Relaxed structures from a DFT study of interstitial Ag in Ta3N5 (Cmcm)

They can include metastable forms and reference structures, such as a clean host or a free molecule. Learned potentials proposed many of the starting structures, and made any amorphous part.

A periodic cell (AgN50Ta30, charge +1), relaxed in r2SCAN with forces of up to 0.16 eV/Å left:
81
Lattice="0 -10.2616 0 0 0 10.2984 -9.6807 -5.1308 0" pbc="T T T"
Ta -7.757 -11.599 0.597
Ta -3.845 -11.6 0.598
Ta -5.802 -6.473 0.628
Ta -1.92 -6.449 0.605
Ta -0.002 -1.317 0.611
N -1.933 -1.935 0.749
N -9.676 -12.191 0.754
N -5.804 -12.193 0.756
N -7.751 -7.056 0.762
N -3.862 -7.055 0.765
N -7.796 -9.727 1.233
N -3.827 -9.727 1.232
N -0.002 -9.735 1.224
N -5.805 -4.614 1.219
N -1.93 -4.606 1.223
Ta -9.677 -13.342 2.577
N -7.744 -12.681 2.576
Ag -5.807 -10.301 2.568
Ta -7.804 -8.144 2.576
Ta -3.828 -8.144 2.578
N -5.813 -7.498 2.586
N -1.913 -7.504 2.576
Ta -5.815 -3.113 2.573
Ta -1.954 -3.086 2.576
N -3.87 -2.418 2.574
N -0.024 -2.359 2.576
N -9.677 -14.865 3.931
N -7.746 -9.734 3.923
N -3.849 -9.736 3.924
N -5.8 -4.615 3.937
N -1.923 -4.606 3.929
N -9.677 -12.191 4.397
N -5.805 -12.192 4.395
N -7.751 -7.056 4.391
N -3.863 -7.052 4.389
N -1.934 -1.938 4.4
Ta -5.805 -6.472 4.53
Ta -1.922 -6.45 4.548
Ta -0.004 -1.319 4.547
Ta -7.755 -11.605 4.558
Ta -3.849 -11.606 4.559
Ta -9.675 -13.982 5.776
Ta -7.741 -8.848 5.783
Ta -3.861 -8.848 5.782
Ta -5.8 -3.735 5.772
Ta -1.926 -3.72 5.776
N -7.732 -13.38 5.913
N -5.798 -8.253 5.898
N -9.671 -8.248 5.921
N -1.927 -8.25 5.92
N -3.864 -3.12 5.915
N -7.748 -10.701 6.378
N -3.855 -10.702 6.378
N -9.677 -5.569 6.382
N -5.8 -5.576 6.386
N -1.931 -5.572 6.38
N -9.666 -12.918 7.726
N -5.796 -12.925 7.726
Ta -7.72 -12.241 7.726
Ta -3.855 -12.241 7.726
N -7.728 -7.792 7.725
N -3.866 -7.793 7.725
Ta -9.664 -7.108 7.729
Ta -5.788 -7.099 7.727
Ta -1.913 -7.11 7.728
N -1.927 -2.658 7.725
N -7.722 -10.702 9.071
N -3.877 -10.702 9.07
N -9.675 -5.569 9.071
N -5.801 -5.575 9.074
N -1.921 -5.571 9.071
N -7.735 -13.378 9.541
N -1.93 -8.252 9.535
N -9.672 -8.249 9.534
N -3.864 -3.116 9.54
N -5.801 -8.251 9.559
Ta -3.869 -8.851 9.668
Ta -7.742 -8.847 9.668
Ta -0.001 -8.848 9.677
Ta -5.805 -3.727 9.668
Ta -1.927 -3.716 9.676

A periodic cell (AgN100Ta60, charge +1), relaxed in r2SCAN:
161
Lattice="5.8084 -5.1308 10.2984 5.8084 -5.1308 -10.2984 13.553 5.1308 0" pbc="T T T"
Ta 15.488 -1.382 -9.683
N 13.552 -1.977 -9.539
N 5.808 -4.651 -9.076
Ta 9.675 -3.114 -7.724
Ta 13.547 -3.115 -7.724
N 11.615 -2.433 -7.724
N 15.487 -2.432 -7.724
N 5.81 -4.651 -6.371
N 9.673 -4.648 -6.371
N 13.551 -4.65 -6.375
N 15.49 0.474 -6.365
N 9.68 -1.974 -5.908
N 13.551 -1.977 -5.909
N 17.422 -1.975 -5.909
N 21.29 -1.975 -5.907
Ta 9.665 -6.494 -5.759
Ta 7.749 -1.371 -5.766
Ta 11.617 -1.375 -5.767
Ta 15.487 -1.382 -5.763
Ta 19.356 -1.372 -5.766
Ta 5.814 -3.769 -4.528
Ta 9.68 -3.76 -4.53
Ta 13.551 -3.765 -4.53
Ta 17.424 -3.762 -4.529
Ta 15.49 1.36 -4.521
N 3.875 -3.16 -4.387
N 7.745 -3.162 -4.382
N 11.616 -3.164 -4.385
N 15.488 -3.163 -4.386
N 19.361 -3.163 -4.385
N 13.553 1.97 -4.39
N 9.674 -5.613 -3.921
N 13.552 -5.617 -3.925
N 7.746 -0.489 -3.921
N 11.617 -0.489 -3.923
N 15.489 -0.487 -3.92
N 19.361 -0.487 -3.922
N 11.617 -7.837 -2.581
Ta 9.681 -7.152 -2.58
Ta 13.556 -7.148 -2.577
N 5.808 -2.706 -2.566
N 9.679 -2.705 -2.566
N 13.553 -2.706 -2.574
N 17.425 -2.704 -2.573
N 21.297 -2.705 -2.573
Ta 3.873 -2.021 -2.569
Ta 7.748 -2.018 -2.57
Ta 11.625 -2.021 -2.574
Ta 15.493 -2.024 -2.57
Ta 19.363 -2.023 -2.579
N 11.616 2.426 -2.574
N 15.488 2.427 -2.575
Ta 13.554 3.108 -2.569
N 9.688 -5.614 -1.226
N 13.556 -5.619 -1.226
N 17.427 -5.619 -1.225
N 21.298 -5.617 -1.228
N 3.867 -0.482 -1.228
N 7.745 -0.486 -1.223
N 11.625 -0.482 -1.228
N 15.491 -0.486 -1.224
N 19.359 -0.483 -1.226
N 9.683 -8.289 -0.76
N 13.553 -8.292 -0.765
N 3.87 -3.16 -0.761
N 11.619 -3.162 -0.76
N 15.49 -3.166 -0.761
N 19.361 -3.16 -0.758
N 9.679 1.969 -0.762
N 13.552 1.969 -0.763
N 7.745 -3.169 -0.745
Ta 11.622 -8.899 -0.621
Ta 5.804 -3.759 -0.631
Ta 9.685 -3.759 -0.631
Ta 13.554 -3.767 -0.62
Ta 17.421 -3.771 -0.622
Ta 21.297 -3.769 -0.629
Ta 7.742 1.368 -0.619
Ta 11.614 1.369 -0.62
Ta 15.485 1.365 -0.618
Ta 9.704 -6.513 0.596
Ta 13.558 -6.501 0.619
Ta 17.426 -6.506 0.619
Ta 3.857 -1.362 0.611
Ta 7.744 -1.367 0.619
Ta 11.631 -1.363 0.609
Ta 15.489 -1.369 0.618
Ta 19.34 -1.383 0.595
Ta 13.549 3.759 0.618
N 11.62 -7.107 0.758
N 15.489 -7.104 0.76
N 5.799 -1.965 0.762
N 9.689 -1.965 0.762
N 13.559 -1.975 0.758
N 17.424 -1.978 0.759
N 21.298 -1.971 0.752
N 11.614 3.156 0.76
N 15.481 3.156 0.758
N 13.554 -4.651 1.225
N 17.422 -4.654 1.223
N 21.296 -4.656 1.216
N 5.776 -4.642 1.232
N 9.706 -4.642 1.233
N 3.862 0.484 1.223
N 7.741 0.48 1.226
N 11.619 0.482 1.224
N 15.485 0.481 1.226
Ta 11.616 -8.255 2.575
N 9.682 -7.584 2.574
N 13.553 -7.561 2.575
Ag 7.744 -5.227 2.571
Ta 21.295 -3.156 2.574
Ta 5.762 -3.053 2.574
Ta 9.721 -3.052 2.575
Ta 13.565 -3.117 2.575
Ta 17.425 -3.128 2.575
N 19.364 -2.455 2.574
N 3.851 -2.41 2.574
N 7.745 -2.411 2.575
N 11.638 -2.412 2.574
N 15.494 -2.434 2.574
Ta 11.609 2.015 2.575
Ta 15.47 2.016 2.574
N 13.548 2.7 2.574
N 13.555 -4.651 3.925
N 17.424 -4.654 3.927
N 5.794 -4.643 3.918
N 9.699 -4.643 3.919
N 11.621 0.482 3.926
N 15.487 0.481 3.923
N 11.62 -7.107 4.391
N 5.798 -1.965 4.388
N 9.688 -1.965 4.388
N 13.559 -1.975 4.391
N 17.423 -1.977 4.39
N 21.298 -1.974 4.4
Ta 7.743 -1.366 4.531
Ta 11.63 -1.364 4.541
Ta 15.488 -1.37 4.532
Ta 9.702 -6.515 4.555
Ta 19.341 -1.385 4.555
Ta 5.805 -3.758 5.78
Ta 9.686 -3.757 5.78
Ta 13.555 -3.768 5.769
Ta 17.422 -3.771 5.771
Ta 15.487 1.364 5.766
N 3.87 -3.161 5.911
N 7.745 -3.167 5.897
N 11.62 -3.162 5.91
N 15.49 -3.166 5.911
N 9.69 -5.613 6.376
N 11.623 -0.483 6.378
N 15.489 -0.486 6.374
N 19.351 -0.483 6.375
N 9.679 -2.704 7.718
N 13.553 -2.705 7.724
Ta 11.624 -2.021 7.725
Ta 15.492 -2.023 7.721
N 19.363 -0.487 9.071
N 11.615 -3.164 9.536
Ta 9.678 -3.76 9.679

A periodic cell (AgN50Ta30, charge +2, atomic moments summing to 0.8 μB), relaxed in r2SCAN with forces of up to 0.20 eV/Å left:
81
Lattice="0 -10.2616 0 0 0 10.2984 -9.6807 -5.1308 0" pbc="T T T"
Ta -7.74 -11.619 0.631
Ta -3.898 -11.604 0.61
Ta -9.679 -6.498 0.596
Ta -5.78 -6.473 0.608
Ta -1.937 -6.487 0.631
N -5.821 -12.218 0.758
N -7.735 -7.071 0.767
N -3.862 -7.085 0.761
N -0.001 -7.105 0.778
N -1.949 -1.941 0.766
N -7.766 -9.757 1.24
N -3.884 -9.76 1.225
N -0.001 -9.787 1.234
N -5.799 -4.631 1.225
N -1.909 -4.626 1.241
Ta -7.679 -8.176 2.538
Ta -2.02 -3.044 2.534
N -7.747 -12.697 2.592
Ta -0.012 -8.262 2.562
Ta -3.87 -8.246 2.574
N -1.944 -7.566 2.596
N -5.78 -7.518 2.574
Ta -5.833 -3.117 2.573
N -0.005 -2.493 2.59
N -3.912 -2.384 2.571
Ag -0.006 -4.885 3.417
N -7.584 -9.779 3.91
N -3.863 -9.767 3.937
N -5.815 -4.639 3.938
N -2.102 -4.648 3.912
N -9.678 -14.877 3.969
N -5.787 -12.245 4.409
N -7.751 -7.099 4.38
N -3.901 -7.112 4.411
N -0.001 -7.003 4.358
N -1.941 -1.971 4.377
Ta -3.865 -11.612 4.54
Ta -5.821 -6.482 4.545
Ta -0.002 -1.362 4.529
Ta -7.678 -11.664 4.581
Ta -2.004 -6.534 4.581
Ta -7.723 -8.871 5.813
Ta -3.879 -8.891 5.79
Ta 0 -8.906 5.822
Ta -5.803 -3.76 5.786
Ta -1.958 -3.74 5.815
N -7.746 -13.399 5.91
N -9.677 -8.266 5.907
N -5.805 -8.29 5.931
N -1.927 -8.267 5.908
N -3.869 -3.158 5.929
N -7.747 -10.727 6.388
N -3.862 -10.74 6.383
N -5.819 -5.608 6.383
N -1.931 -5.597 6.39
N -0.005 -0.479 6.392
N -9.675 -12.955 7.736
N -5.808 -12.944 7.73
Ta -7.733 -12.26 7.749
Ta -3.872 -12.263 7.741
N -7.74 -7.832 7.723
N -3.86 -7.813 7.727
Ta -9.669 -7.151 7.74
Ta -5.785 -7.134 7.741
Ta -1.921 -7.128 7.748
N -1.932 -2.706 7.726
N -7.734 -10.732 9.088
N -3.883 -10.724 9.072
N -5.795 -5.594 9.071
N -1.948 -5.601 9.089
N 0 -0.474 9.083
N -7.747 -13.404 9.548
N -9.679 -8.281 9.544
N -5.809 -8.275 9.544
N -1.932 -8.272 9.549
N -3.87 -3.143 9.547
Ta -7.742 -8.884 9.685
Ta -3.874 -8.872 9.68
Ta -0.002 -8.867 9.688
Ta -1.942 -3.752 9.683
Ta -5.808 -3.741 9.68

A periodic cell (AgN50Ta30, charge +3), relaxed in HSE06 with forces of up to 0.14 eV/Å left:
81
Lattice="0 -10.2616 0 0 0 10.2984 -9.6807 -5.1308 0" pbc="T T T"
Ta -3.911 -11.601 0.644
Ta -5.79 -6.474 0.64
Ta -0.01 -1.356 0.57
Ta -7.741 -11.627 0.666
Ta -1.957 -6.496 0.668
N -5.83 -12.225 0.794
N -7.763 -7.071 0.828
N -3.875 -7.094 0.797
N -0.013 -7.122 0.811
N -1.943 -1.941 0.826
N -5.815 -4.632 1.249
N -7.738 -9.761 1.263
N -3.897 -9.76 1.252
N -0.018 -9.794 1.269
N -1.966 -4.632 1.263
N -7.758 -12.709 2.631
Ta -3.874 -8.258 2.608
Ta -0.021 -8.283 2.574
Ta -7.655 -8.186 2.556
N -1.95 -7.579 2.637
N -5.778 -7.524 2.608
Ta -5.848 -3.128 2.603
Ta -2.06 -3.053 2.554
N -3.93 -2.39 2.599
N -0.014 -2.7 2.719
Ag -0.012 -4.785 3.608
N -7.65 -9.788 3.938
N -2.048 -4.659 3.94
N -3.874 -9.765 3.986
N -5.817 -4.633 3.981
N -0.005 -9.701 4.054
N -0.009 -6.803 4.322
N -5.788 -12.248 4.436
N -7.762 -7.098 4.403
N -3.92 -7.112 4.442
N -1.946 -1.971 4.398
Ta -7.662 -11.679 4.63
Ta -3.865 -11.61 4.58
Ta -5.838 -6.473 4.584
Ta -2.041 -6.549 4.63
Ta -0.011 -1.357 4.579
Ta -3.885 -8.884 5.822
Ta -5.819 -3.759 5.815
N -7.775 -13.374 5.938
Ta -0.011 -8.936 5.918
Ta -7.72 -8.846 5.888
N -1.919 -8.242 5.936
Ta -1.985 -3.718 5.895
N -0.007 -3.116 5.943
N -5.812 -8.277 5.965
N -3.887 -3.148 5.962
N -7.719 -10.71 6.416
N -3.862 -10.731 6.41
N -5.851 -5.601 6.414
N -1.987 -5.581 6.419
N -0.02 -0.49 6.441
N -5.822 -12.931 7.76
Ta -7.738 -12.241 7.789
Ta -3.892 -12.246 7.78
N -7.75 -7.829 7.759
N -3.87 -7.804 7.761
N -0.007 -7.823 7.783
Ta -5.79 -7.118 7.782
Ta -1.94 -7.11 7.792
N -1.946 -2.702 7.759
Ta 0.001 -2.027 7.782
N -7.756 -10.728 9.131
N -3.893 -10.721 9.115
N -5.799 -5.589 9.117
N -1.938 -5.597 9.133
N -0.003 -0.472 9.125
N -7.755 -13.388 9.579
N -5.821 -8.26 9.576
N -1.943 -8.26 9.579
N -3.876 -3.128 9.578
N -0.008 -3.142 9.577
Ta -7.747 -8.889 9.73
Ta -3.887 -8.866 9.719
Ta -0.011 -8.838 9.73
Ta -1.957 -3.756 9.731
Ta -5.815 -3.734 9.719

A periodic cell (AgN50Ta30, charge +2, net moment 1 μB), relaxed in HSE06 with forces of up to 0.22 eV/Å left:
81
Lattice="0 -10.2616 0 0 0 10.2984 -9.6807 -5.1308 0" pbc="T T T"
Ta -7.82 -11.675 0.563
Ta -3.795 -11.671 0.563
Ta -9.67 -6.483 0.607
Ta -5.809 -6.495 0.615
Ta -1.947 -6.485 0.603
N -0.029 -7.121 0.74
N -1.912 -1.992 0.742
N -5.807 -12.123 0.797
N -7.747 -7.111 0.773
N -3.878 -7.108 0.771
N -9.675 -14.901 1.207
N -7.901 -9.785 1.234
N -3.725 -9.783 1.234
N -5.81 -4.611 1.174
N -1.948 -4.641 1.206
Ag -5.815 -10.013 1.721
Ta -9.678 -13.383 2.576
N -7.752 -12.699 2.553
Ta -7.835 -8.178 2.618
Ta -3.802 -8.18 2.612
N -5.814 -7.648 2.551
N -1.907 -7.524 2.577
Ta -5.82 -3.13 2.597
Ta -1.963 -3.123 2.576
N -3.875 -2.436 2.557
N -0.042 -2.389 2.579
N -7.715 -9.758 3.916
N -3.894 -9.759 3.916
N -0.012 -9.763 3.933
N -5.809 -4.657 3.922
N -1.925 -4.633 3.932
N -9.672 -12.225 4.382
N -5.812 -12.241 4.372
N -7.76 -7.08 4.377
N -3.865 -7.08 4.375
N -1.952 -1.966 4.386
Ta -7.75 -11.619 4.524
Ta -3.87 -11.62 4.524
Ta -1.909 -6.474 4.544
Ta -0.03 -1.344 4.544
Ta -5.809 -6.499 4.555
Ta -9.679 -14.001 5.764
Ta -7.748 -8.88 5.762
Ta -3.865 -8.881 5.758
Ta -5.808 -3.738 5.756
Ta -1.934 -3.739 5.765
N -7.737 -13.394 5.905
N -9.676 -8.264 5.907
N -5.804 -8.272 5.907
N -1.933 -8.265 5.91
N -3.873 -3.134 5.906
N -7.761 -10.729 6.352
N -3.86 -10.729 6.353
N -5.809 -5.606 6.354
N -1.926 -5.593 6.368
N -0.01 -0.46 6.369
N -5.803 -12.952 7.713
N -9.668 -12.941 7.722
Ta -7.728 -12.253 7.7
Ta -3.862 -12.254 7.698
N -7.74 -7.831 7.721
N -3.867 -7.828 7.722
Ta -5.795 -7.145 7.704
Ta -1.91 -7.128 7.708
N -1.936 -2.678 7.718
Ta -0.001 -1.996 7.709
N -7.736 -10.725 9.067
N -3.872 -10.724 9.067
N -9.671 -5.607 9.072
N -5.809 -5.607 9.061
N -1.942 -5.606 9.071
N -7.736 -13.393 9.538
N -9.678 -8.282 9.518
N -5.806 -8.259 9.538
N -1.936 -8.281 9.517
N -3.876 -3.13 9.537
Ta -7.769 -8.865 9.629
Ta -3.851 -8.865 9.628
Ta -5.811 -3.781 9.625
Ta -0.011 -8.889 9.661
Ta -1.93 -3.759 9.664

A periodic cell (AgN50Ta30, charge +1), relaxed in HSE06:
81
Lattice="0 -10.2616 0 0 0 10.2984 -9.6807 -5.1308 0" pbc="T T T"
Ta -7.763 -11.619 0.575
Ta -3.854 -11.619 0.575
Ta -5.81 -6.481 0.597
Ta -1.928 -6.468 0.588
Ta -0.011 -1.337 0.592
N -5.813 -12.218 0.734
N -7.758 -7.078 0.746
N -3.87 -7.078 0.745
N -0.004 -7.082 0.74
N -1.943 -1.956 0.736
N -7.765 -9.748 1.206
N -3.865 -9.749 1.205
N -0.013 -9.749 1.196
N -5.815 -4.629 1.193
N -1.938 -4.621 1.196
N -7.751 -12.699 2.554
Ag -5.816 -10.34 2.555
Ta -7.802 -8.164 2.555
Ta -3.847 -8.166 2.555
Ta -0.004 -8.228 2.555
N -5.818 -7.512 2.556
N -1.93 -7.521 2.555
Ta -5.824 -3.132 2.553
Ta -1.964 -3.102 2.555
N -3.879 -2.437 2.554
N -0.027 -2.377 2.554
N -0.009 -9.75 3.918
N -7.76 -9.747 3.909
N -3.859 -9.748 3.908
N -5.808 -4.628 3.921
N -1.929 -4.621 3.916
N -5.814 -12.215 4.373
N -7.76 -7.077 4.363
N -3.871 -7.077 4.364
N -0.005 -7.082 4.368
N -1.944 -1.956 4.372
Ta -7.766 -11.619 4.54
Ta -3.857 -11.617 4.54
Ta -5.812 -6.482 4.518
Ta -1.931 -6.467 4.526
Ta -0.014 -1.337 4.523
Ta -7.75 -8.855 5.758
Ta -3.87 -8.858 5.757
Ta -0.006 -8.863 5.75
Ta -5.81 -3.738 5.753
Ta -1.933 -3.732 5.751
N -7.744 -13.382 5.897
N -9.679 -8.252 5.9
N -5.807 -8.254 5.886
N -1.936 -8.254 5.9
N -3.871 -3.122 5.899
N -7.755 -10.712 6.349
N -3.868 -10.714 6.35
N -5.814 -5.586 6.353
N -1.94 -5.583 6.351
N -0.005 -0.45 6.352
N -9.677 -12.924 7.707
N -5.805 -12.933 7.707
Ta -7.735 -12.247 7.707
Ta -3.859 -12.248 7.707
N -7.738 -7.806 7.706
N -3.873 -7.808 7.706
Ta -9.673 -7.113 7.706
Ta -5.798 -7.112 7.706
Ta -1.919 -7.114 7.706
N -1.932 -2.666 7.706
N -7.749 -10.712 9.061
N -3.865 -10.714 9.06
N -5.806 -5.587 9.058
N -1.929 -5.583 9.057
N 0 -0.451 9.056
N -7.745 -13.383 9.514
N -5.809 -8.257 9.527
N -1.937 -8.255 9.513
N -3.871 -3.123 9.514
N 0.001 -3.122 9.514
Ta -3.874 -8.857 9.649
Ta -7.752 -8.855 9.65
Ta -0.009 -8.864 9.657
Ta -5.812 -3.736 9.652
Ta -1.935 -3.732 9.657

A periodic cell (AgN50Ta30, charge +3), relaxed in DD-RSH-CAM with forces of up to 0.11 eV/Å left:
81
Lattice="0 -10.2616 0 0 0 10.2984 -9.6807 -5.1308 0" pbc="T T T"
Ta -3.911 -11.6 0.646
Ta -5.789 -6.473 0.641
Ta -0.01 -1.353 0.57
Ta -7.741 -11.626 0.668
Ta -1.958 -6.495 0.67
N -5.83 -12.225 0.796
N -7.763 -7.071 0.828
N -3.876 -7.095 0.799
N -0.013 -7.122 0.812
N -1.943 -1.941 0.826
N -5.816 -4.633 1.249
N -7.74 -9.761 1.262
N -3.897 -9.761 1.252
N -0.019 -9.794 1.269
N -1.965 -4.632 1.263
N -7.759 -12.71 2.632
Ta -3.875 -8.26 2.609
Ta -0.023 -8.286 2.575
Ta -7.658 -8.186 2.555
N -1.951 -7.58 2.637
N -5.779 -7.527 2.608
Ta -5.849 -3.13 2.604
Ta -2.06 -3.053 2.553
N -3.93 -2.393 2.599
N -0.015 -2.684 2.714
Ag -0.012 -4.791 3.6
N -7.636 -9.789 3.938
N -2.062 -4.661 3.941
N -3.874 -9.766 3.986
N -5.816 -4.634 3.982
N -0.004 -9.703 4.056
N -0.009 -6.822 4.329
N -5.789 -12.248 4.436
N -7.762 -7.098 4.402
N -3.92 -7.113 4.441
N -1.947 -1.972 4.397
Ta -7.663 -11.68 4.63
Ta -3.867 -11.609 4.579
Ta -2.04 -6.55 4.63
Ta -5.837 -6.474 4.583
Ta -0.012 -1.358 4.575
Ta -3.886 -8.885 5.824
Ta -5.818 -3.759 5.816
N -7.774 -13.374 5.941
Ta -0.011 -8.936 5.922
Ta -7.72 -8.847 5.887
N -1.919 -8.243 5.939
Ta -1.985 -3.719 5.895
N -0.006 -3.117 5.943
N -5.811 -8.276 5.966
N -3.885 -3.147 5.963
N -7.721 -10.71 6.415
N -3.863 -10.731 6.41
N -5.85 -5.6 6.413
N -1.985 -5.582 6.419
N -0.021 -0.491 6.441
N -5.821 -12.929 7.761
Ta -7.736 -12.239 7.79
Ta -3.89 -12.244 7.78
N -7.75 -7.829 7.757
N -3.869 -7.802 7.761
N -0.006 -7.822 7.784
Ta -9.679 -7.156 7.78
Ta -5.79 -7.116 7.782
Ta -1.939 -7.109 7.793
N -1.944 -2.701 7.757
N -7.756 -10.727 9.131
N -3.893 -10.72 9.115
N -5.798 -5.588 9.117
N -1.938 -5.596 9.134
N -0.002 -0.469 9.124
N -7.754 -13.387 9.578
N -5.821 -8.258 9.574
N -1.943 -8.259 9.578
N -3.876 -3.127 9.577
N -0.008 -3.139 9.575
Ta -7.747 -8.887 9.728
Ta -3.887 -8.866 9.718
Ta -0.011 -8.836 9.73
Ta -1.957 -3.755 9.729
Ta -5.814 -3.733 9.719

A periodic cell (AgN50Ta30, charge +2, net moment 1 μB), relaxed in DD-RSH-CAM with forces of up to 0.21 eV/Å left:
81
Lattice="0 -10.2616 0 0 0 10.2984 -9.6807 -5.1308 0" pbc="T T T"
Ta -7.821 -11.674 0.564
Ta -3.793 -11.67 0.564
Ta -9.67 -6.483 0.608
Ta -5.809 -6.496 0.616
Ta -1.946 -6.485 0.605
N -0.029 -7.121 0.741
N -1.912 -1.993 0.743
N -5.807 -12.128 0.795
N -7.748 -7.112 0.775
N -3.877 -7.108 0.772
N -9.675 -14.902 1.207
N -7.908 -9.787 1.233
N -3.718 -9.783 1.232
N -5.81 -4.611 1.173
N -1.948 -4.642 1.205
Ag -5.815 -10.014 1.729
Ta -9.679 -13.386 2.576
N -7.752 -12.701 2.553
Ta -7.836 -8.18 2.618
Ta -3.802 -8.182 2.612
N -5.814 -7.646 2.551
N -1.907 -7.526 2.576
Ta -5.821 -3.133 2.597
Ta -1.964 -3.125 2.576
N -3.875 -2.438 2.556
N -0.042 -2.391 2.579
N -7.718 -9.759 3.916
N -3.891 -9.76 3.916
N -0.011 -9.764 3.934
N -5.808 -4.658 3.922
N -1.925 -4.633 3.932
N -9.673 -12.226 4.381
N -5.812 -12.242 4.371
N -7.76 -7.081 4.375
N -3.865 -7.08 4.373
N -1.952 -1.967 4.384
Ta -7.75 -11.619 4.523
Ta -3.869 -11.62 4.523
Ta -1.909 -6.474 4.543
Ta -0.03 -1.345 4.543
Ta -5.809 -6.499 4.555
Ta -9.679 -14 5.765
Ta -7.748 -8.88 5.763
Ta -3.865 -8.881 5.759
Ta -5.808 -3.737 5.758
Ta -1.934 -3.738 5.765
N -7.737 -13.393 5.906
N -9.676 -8.263 5.909
N -5.804 -8.271 5.908
N -1.933 -8.264 5.911
N -3.873 -3.133 5.907
N -7.762 -10.728 6.352
N -3.86 -10.728 6.353
N -5.81 -5.605 6.355
N -1.926 -5.591 6.367
N -0.011 -0.459 6.368
N -9.668 -12.939 7.722
N -5.803 -12.95 7.713
Ta -7.727 -12.251 7.7
Ta -3.861 -12.252 7.698
N -7.74 -7.83 7.722
N -3.866 -7.827 7.723
Ta -5.794 -7.144 7.704
Ta -1.91 -7.125 7.708
N -1.936 -2.676 7.718
Ta 0 -1.993 7.708
N -7.736 -10.725 9.067
N -3.871 -10.724 9.067
N -9.671 -5.606 9.072
N -5.809 -5.609 9.062
N -1.942 -5.605 9.072
N -7.735 -13.392 9.537
N -9.678 -8.281 9.517
N -5.806 -8.259 9.538
N -1.935 -8.28 9.516
N -3.876 -3.129 9.536
Ta -7.77 -8.865 9.629
Ta -3.851 -8.865 9.628
Ta -5.812 -3.784 9.622
Ta -0.011 -8.889 9.66
Ta -1.931 -3.758 9.663

A periodic cell (AgN50Ta30, charge +1), relaxed in DD-RSH-CAM:
81
Lattice="0 -10.2616 0 0 0 10.2984 -9.6807 -5.1308 0" pbc="T T T"
Ta -7.764 -11.62 0.574
Ta -3.853 -11.619 0.574
Ta -5.809 -6.482 0.599
Ta -1.928 -6.468 0.589
Ta -0.011 -1.337 0.593
N -5.813 -12.219 0.735
N -7.759 -7.079 0.748
N -3.87 -7.079 0.747
N -0.004 -7.083 0.741
N -1.943 -1.957 0.737
N -3.861 -9.75 1.204
N -0.013 -9.75 1.195
N -7.768 -9.749 1.205
N -5.816 -4.63 1.193
N -1.939 -4.622 1.196
N -7.751 -12.699 2.554
Ag -5.816 -10.336 2.555
Ta -7.805 -8.167 2.555
Ta -3.845 -8.169 2.555
Ta -0.004 -8.23 2.555
N -5.818 -7.516 2.556
N -1.929 -7.523 2.555
Ta -5.824 -3.135 2.553
Ta -1.966 -3.104 2.554
N -3.88 -2.438 2.554
N -0.028 -2.379 2.554
N -0.008 -9.751 3.919
N -7.763 -9.748 3.91
N -3.855 -9.75 3.909
N -5.807 -4.63 3.921
N -1.929 -4.622 3.917
N -5.814 -12.216 4.372
N -7.76 -7.078 4.361
N -3.871 -7.079 4.362
N -0.005 -7.083 4.367
N -1.944 -1.958 4.371
Ta -7.767 -11.619 4.541
Ta -3.856 -11.617 4.54
Ta -5.812 -6.483 4.516
Ta -1.931 -6.467 4.525
Ta -0.014 -1.337 4.522
Ta -7.751 -8.855 5.758
Ta -3.87 -8.858 5.758
Ta -0.006 -8.862 5.751
Ta -5.81 -3.738 5.754
Ta -1.933 -3.731 5.752
N -7.744 -13.381 5.899
N -9.679 -8.251 5.901
N -5.807 -8.253 5.887
N -1.935 -8.253 5.902
N -3.871 -3.121 5.9
N -7.756 -10.711 6.349
N -3.867 -10.713 6.35
N -5.815 -5.585 6.352
N -1.94 -5.582 6.351
N -0.005 -0.449 6.351
N -9.677 -12.922 7.707
N -5.805 -12.931 7.707
Ta -7.735 -12.244 7.707
Ta -3.859 -12.246 7.707
N -7.738 -7.804 7.706
N -3.872 -7.806 7.706
Ta -9.673 -7.11 7.706
Ta -5.797 -7.109 7.706
Ta -1.919 -7.112 7.706
N -1.932 -2.663 7.706
N -7.749 -10.711 9.06
N -3.864 -10.713 9.059
N -5.806 -5.587 9.059
N -1.929 -5.582 9.057
N 0 -0.45 9.057
N -7.745 -13.383 9.513
N -5.809 -8.256 9.526
N -1.937 -8.254 9.512
N -3.871 -3.122 9.512
N 0.001 -3.12 9.512
Ta -7.752 -8.854 9.649
Ta -3.874 -8.856 9.648
Ta -0.009 -8.863 9.656
Ta -5.813 -3.736 9.651
Ta -1.935 -3.732 9.656
